First-principles data

formula  symmetry  system  method  result  experimental value
Fe3GaN  Cmcm, #63  -  PBEsol  ΔHf -0.2 eV/atom  -
W2AlC  P63/mmc, #194  -  HSE06  bulk modulus B0 233 GPa  -
HfZr2Ti2O10  R3m, #160  -  vdW-DF-C09  calculated electronic band gap 1.8 eV  -
BaLa2Co  R-3m, #166  -  PET-OMat-S (machine-learned potential)  shear modulus (VRH average) 7.67 GPa; E_VRH 20.09 GPa; single-crystal elastic constant C11 38.86 GPa; single-crystal elastic constant C12 14.84 GPa; single-crystal elastic constant C13 7.39 GPa; single-crystal elastic constant C33 26.49 GPa  -
Li2CdSiSe3Te  Cm, #8  -  PBEsol  calculated electronic band gap 1.4 eV  -
BaPdSiGe2  I4mm, #107  +1.5% isotropic strain within the (001) plane  v2-sregTM  density of states within about 0.2 eV of the Fermi energy 0.400 states/eV per atom  -
Ca2RuO4  Cmce, #64  at 16 GPa  MS-PBEl  magnetization M 0.3 μ_B/atom  -
Na2H16SO12  P-1  +1.5% biaxial strain in the (001) plane  HSE06+D3  mean atomic volume 9 Å³ per atom  unstrained Na2H16SO12 (P-1): volume = 8.45 Å³/atom (293 K, diffraction)
PdAuSn  F-43m, #216  lattice fixed to that of AgAuSn  r2SCAN  average nearest-neighbor distance ⟨dNN⟩ 2.793 angstrom; mean distance between the palladium site and the 4 closest atoms 2.793 angstrom  -
MgCoIrSn  F-43m, #216  +3% isotropic strain within the (110) plane  MACE-MPA-0 (machine-learned potential)  total energy per atom referenced to zero strain 19.00 meV atom⁻¹; mean biaxial stress (tension positive) 6.026 GPa  -
ScNbCoSi2  C2/m, #12  -  PET-OMat-S (machine-learned potential)  shear modulus (VRH average) 93.62 GPa; E_VRH 234.6 GPa; polycrystalline Poisson's ratio ν (Hill average) 0.253; polycrystalline P-wave velocity 7.112 km/s; transverse sound velocity vt of the polycrystalline aggregate 4.091 km/s; θD from elastic constants 548.2 K  -
ZrIr2Au  P4/mmm, #123  -  vdW-DF-cx  bulk modulus B0 258 GPa  -
GeSn2S3Se3  R3  -  r2SCAN+rVV10  mean atomic volume 24 Å³ per atom  -
Fe  Fm-3m  -  rVV10  magnetization M 1.0 μ_B/atom  Fe (cubic): saturation moment per atom = 2.22 μB (low temperature)
MoIr2Co  Cmcm, #63  -  MACE-MPA-0 (machine-learned potential)  bulk modulus B0 325 GPa  -
Co2Ni3Pt3Al4  Pm, #6  -  r2SCAN  magnetization M 0.3 μ_B/atom  -